Simulation summary

| Formula | Symmetry | Case | measured | Functional | Remark | Result |
|---|---|---|---|---|---|---|
| ordered SnS0.25Se0.75 | P4/mmm | in the Pb4SSe3 lattice | - | GGA-PBEsol | - | mean NN distance 2.994 angstrom; average of the 6 shortest interatomic distances from the Sn site 3.028 angstrom |
| cubic Laves phase Ir2Sc | - | (110) plane strained biaxially by +1.6%, remaining dimensions unchanged | - | GGA-PBE | - | mean NN distance 2.783 angstrom; shortest Ir–neighbor distance in the first coordination shell 2.618 angstrom; first-shell Ir bond distance (max.) 2.660 angstrom |
| Ru3CrSi4 | R3 | - | - | GGA-PBEsol | - | ΔHf -0.61 eV/atom |
| antifluorite Li2Se | - | - | - | HSE06 hybrid DFT | - | theoretical electronic band gap 4.31 eV |
| AgGeAs | P4_2/mmc | - | - | GGA-PBE | doubtful | average DOS within approximately ±0.2 eV of the Fermi level 0.252 states/eV per atom |
| Al3In2N2As3 | R3m | at a pressure of 2 GPa | - | r2SCAN meta-GGA | - | average DOS within approximately ±0.2 eV of the Fermi level 0.065 states/eV per atom |
| ZnTi6Sb | P-6m2 | at a pressure of 7.5 GPa | - | r2SCAN meta-GGA | - | mean atomic volume 16.1 Å³/atom |
| PtMn3 | P6_3/mmc | ε_[1-100] = +1.5%, uniaxial | unstrained PtMn3 (Pm-3m): volume 14.08 Å³/atom (diffraction) | PET-OMat-S (machine-learned potential) | - | mean atomic volume 12.1 Å³/atom |
| GaSbTe3 | - | 2D sheet | - | AM05 | doubtful | E_vac − EF 4.45 eV |
| GaInS3 | R3c | under biaxial strain of +0.8% in the (0001) plane | unstrained GaInS3 (P61): band gap 2.73 eV (imaging spectroscopic ellipsometry) | HSE06@PBE | doubtful: the step to a band edge, which was taken from another method's bands, may not hold here | theoretical direct gap Eg,dir 1.028 eV |
| ordered Ta0.5Nb0.5P | Imm2 | under biaxial strain of +0.8% in the (001) plane | - | GGA-PBE | - | minimum optical phonon frequency ω_min at the Γ point (imaginary modes negative) 153.3 cm^-1 |
| Cd2Mn3O8 | C2/m | +3% biaxial strain in the (010) plane, other dimensions held | - | DFT-LDA | doubtful | E_strain 21.71 meV per atom |
| Ta3NbO10 | Pmm2 | - | - | GGA-PBE | - | lattice parameter along the a axis 3.857 angstrom; cell length b 7.421 angstrom; c-axis length 6.234 angstrom; density 7.404 g/cm^3; mean NN distance 1.940 angstrom; shortest Ta–neighbor distance in the first coordination shell 1.922 angstrom |
| 4H-Ge | - | (0001) plane strained biaxially by +2.25%, remaining dimensions unchanged | - | Tersoff (force field) | - | minimum optical phonon frequency ω_min at the Γ point (imaginary modes negative) 72.62 cm^-1 |
| Li2NbBiO6 | R3 | - | - | SevenNet-0 (machine-learned potential) | - | elastic stiffness constant C44 12.40 GPa; Poisson's ratio (Hill) 0.337; longitudinal wave velocity of the polycrystalline aggregate 4.154 km/s; polycrystalline transverse sound velocity 2.058 km/s; elastic-constant Debye temperature TD 297.3 K |
| ZrSi3C2Ge2 | P3m1 | at a pressure of 5 GPa | - | GGA-PBEsol | - | lattice parameter along the a axis 3.072 angstrom; c-axis length 13.89 angstrom; density 5.041 g/cm^3; mean NN distance 2.106 angstrom; shortest Zr–neighbor distance in the first coordination shell 2.630 angstrom; first-shell Zr bond distance (max.) 3.072 angstrom |